Calculated properties

revPBE run on trigonal silver gallium oxide (AgGaO₂) [P3m1, no. 156] finished: mean Fermi speed = 1.287 10⁵ m/s
r²SCAN+D3(BJ) run on NbMoS2Se2 [P-6m2] finished: N(E) within ~0.4 eV of E_F = 0.467 states/eV per atom
LDA run on L10 TiGa [P4/mmm] finished: N(E) within ~0.4 eV of E_F = 0.702 states/eV per atom
PBE run on orthorhombic HfTiN [Pmn2₁, no. 31] finished: formation energy from the elements = -1.3 eV per atom
SevenNet-0 (machine-learned potential) run on tetragonal SZO finished: formation energy from the elements = -3.3 eV per atom; vs experiment: SrZrO3 (Pnma): formation enthalpy = -422.6 kcal/mol (298 K)
PBEsol run on RbHg2 [Imma], (100) surface, 5.3 Å film finished: N(E) within ~0.2 eV of E_F = 0.547 states/eV per atom
SevenNet-0 (machine-learned potential) run on MgTiCo6C2 [P4/mmm], neutral C vacancy, 40-atom cell, from the pure elements finished: defect formation energy = 1.0 eV
r²SCAN+D4 run on rhombohedral Li₄CaMgSi₂ [R3m, no. 160], (11-20) surface, 11.2-Å-thick slab finished: ionization potential = 3.7 eV
PBE run on tetragonal SrHfSb₂Te₂ [P4mm, no. 99], Hf_Sb[0], simulation box of 24 atoms (remark: doubtful) finished: total magnetization of the cell = 0.358 Bohr magnetons, largest on-site spin moment = 0.050 Bohr magnetons
PBE run on monoclinic Cu₄SeSO₁₀ [Cm, no. 8] finished: mean separation ⟨d⟩ between sulfur and its 4 closest neighbors = 1.503 Å, mean separation ⟨d⟩ between selenium and its 4 closest neighbors = 1.684 Å
HSE06 run on trigonal TiSiC₂ [P3m1, no. 156], (11-20) surface, 4.9-Å-thick slab finished: electron affinity (EA) = 3.4 eV
PBEsol run on orthorhombic cesium perrhenate (CsReO₄) [Fddd, no. 70] finished: a-axis length = 8.350 Å, b-axis length = 8.357 Å, unit-cell edge length c = 14.65 Å
HSE06@PBE run on Li2TaNbO6 [R-3] (remark: doubtful: the cell's symmetry or starting geometry may have kept it from a lower structure) finished: calculated energy band gap = 4.7 eV
r²SCAN+D4 run on monoclinic Bi₈O₈Te₃Se [C2/m, no. 12] (remark: doubtful) finished: hole effective mass (harmonic mean over directions) = 0.373 m0
HSE06 run on cubic CuCo₄AlSe₈ [F-43m, no. 216] finished: calculated max. energy gap near E_F = 1.145 eV, calculated gap between the highest occupied and lowest unoccupied levels = 1.145 eV
r²SCAN run on orthorhombic calcium chloride [Pnnm, no. 58], (010) surface, 9.6-Å-thick slab finished: surface energy per unit area = 0.3 J m⁻²
HSE06@PBE run on monoclinic MgCd₄ZnSe₆ [Pm, no. 6] finished: calculated max. energy gap near E_F = 1.840 eV, calculated gap between the highest occupied and lowest unoccupied levels = 1.840 eV
LDA run on zirconium nitride bromide (ZrNBr), C_N in a sheet, 1-in-8 replacement (remark: doubtful) finished: total magnetization of the cell = 0.107 Bohr magnetons, largest on-site spin moment = 0.023 Bohr magnetons
LDA run on FeCoO₄, Cu_Fe in a sheet, 1-in-6 replacement finished: electron work function = 7.7 eV
rSCAN run on orthorhombic Al₂GaP₂As [Imm2, no. 44], (010) surface, 17.6-Å-thick slab finished: electron affinity (EA) = 4.4 eV
WC run on In4GaSb5 [Imm2], (100) surface, 6.8 Å film finished: electron affinity (EA) = 4.4 eV
r²SCAN run on B2 RuAl [Pm-3m] (remark: doubtful: it includes the strain energy of another functional's geometry) finished: formation energy from the elements = -0.7 eV per atom; vs experiment: formation enthalpy = -109 kJ/mol (calorimetry)
SevenNet-l3i5 (machine-learned potential) run on hexagonal BaNbO₃ [P6₃/mmc, no. 194], v_Ba[0] (site 1 of 2), 30-site supercell, all Δμ = 0 relative to the elemental phases finished: defect formation energy = 3.1 eV
r²SCAN run on cubic BaMg₂Tl [Fm-3m, no. 225], Sn_Tl, 1-in-8 replacement finished: substitution energy E_sub = -0.3 eV
rSCAN run on K4Ag2AsP [Amm2] finished: calculated energy band gap = 1.4 eV
HSE06 run on ZrGeO4 [I41/a], (001) surface, 5.3 Å film finished: calculated energy band gap = 5.4 eV
LDA run on cubic SnPb₃Se₄ [Pm-3m, no. 221] finished: formation energy from the elements = -0.5 eV per atom
PBEsol run on trigonal Cd₂HgSeTe₂ [P3m1, no. 156], (11-20) surface, 4.5-Å-thick slab finished: surface energy per unit area = 0.2 J m⁻²
LDA run on hexagonal aluminum nitride (AlN) [P-6m2, no. 187], freestanding sheet, N = 3 layers finished: electron affinity (EA) = 2.9 eV; vs experiment: AlN (P63mc): electron affinity = 1.9 eV
LDA run on cubic scandium nitride finished: calculated gap between the highest occupied and lowest unoccupied levels = 0.117 eV
r²SCAN run on tetragonal NaI₃O₈ [P-4, no. 81] finished: formation energy from the elements = -0.6 eV per atom
PBE run on AlCu [P4/mmm], neutral H interstitial, 32-atom cell, Al-rich finished: defect formation energy = 1.0 eV